Computed values

| Crystal | Space group | System | Functional | Remark | Result | experiment |
|---|---|---|---|---|---|---|
| Mg$_{2}$ZnCdTe$_{4}$ (magnesium zinc cadmium telluride) | Pm | (001) biaxial strain, ε = +2.4% | r²SCAN | - | E$_{strained}$ − E$_{unstrained}$ 7.615 meV per atom; avg. in-plane stress (+ = tension) 1.531 GPa | - |
| Pb$_{2}$AlTaO$_{6}$ (lead aluminum tantalum oxide) | Fm-3m | -3% biaxial (001) strain at constant perpendicular cell length | WC | - | E$_{strained}$ − E$_{unstrained}$ 32.62 meV per atom; avg. in-plane stress (+ = tension) -15.68 GPa | - |
| 15R-zinc monosulfide | R3m | +1.6% biaxial (0001) strain at constant perpendicular cell length | GGA-PBEsol | - | frequency of the lowest Γ-point optical mode (negative values denote imaginary frequencies) 49.02 1/cm; average high-frequency dielectric constant 6.046; n$_{avg}$ (long-wavelength limit, mean over directions) 2.459; optical anisotropy Δn (n$_{e}$ − n$_{o}$) 0.004 | unstrained ZnS (F-43m): electronic permittivity = 5.13; unstrained ZnS (phase not stated): refractive index = 2.35 (visible to near-IR); unstrained ZnS (wurtzite, P63mc): size of the birefringence = 0.004 (single crystal, at 1400 nm) |
| At$_{2}$CsFr | P4/mmm | (001) biaxial strain, ε = -1.6% | LDA | - | calculated direct band gap 2.493 eV | - |
| Zn3Zr2TiN6 | P31m | - | PET-OMat-S+D3(BJ) (machine-learned potential) | - | Hill shear modulus 67.72 GPa; Young's modulus E in the Hill approximation 180.8 GPa; highest Γ-point phonon frequency of the simulation cell 689.1 1/cm; enthalpy of mixing ΔH$_{mix}$ from the P3m1 end members ZnZrN$_{2}$ and ZnTiN$_{2}$ 6.832 meV per atom; Poisson's ratio (Hill) 0.335; isotropic aggregate V$_{P}$ 6.727 km/s | - |
| BeO (beryllium monoxide) | I4/m | (001) biaxial strain, ε = +3% | GGA-PBEsol | - | E$_{strained}$ − E$_{unstrained}$ 15.87 meV per atom; avg. in-plane stress (+ = tension) 10.45 GPa | - |
| Au$_{2}$B (gold boride) | Pnnm | - | r²SCAN | - | calculated density 14.44 g/cm^3; mean nearest-neighbour (NN) spacing 2.163 Å; a 5.033 Å; b lattice parameter 5.034 Å; lattice constant c 3.673 Å; average of the 3 shortest interatomic distances from the Au site 2.259 Å | - |
| BiCdPSi | I2$_{1}$2$_{1}$2$_{1}$ | uniaxial strain ε = -1.2% along [010] | AM05 | - | E$_{strained}$ − E$_{unstrained}$ 0.585 meV per atom; uniaxial stress σ (positive in tension) -0.568 GPa | - |
| Fr3HBrCl | C2/m | - | GGA-PBEsol | - | effective mass of electrons 0.41 m_e | - |
| TiMoRu | P4/nmm | - | r²SCAN | - | calculated VBM–CBM gap 0.0 eV | - |
| BiGeSeTe$_{2}$ | C2 | - | rVV10 | - | bulk modulus K 26 GPa | - |
| S$_{4}$Te$_{3}$Y$_{4}$ | C2/m | - | PET-MAD-S 1.6 (machine-learned potential) | without LO-TO splitting | highest Γ-point phonon frequency 318 1/cm | - |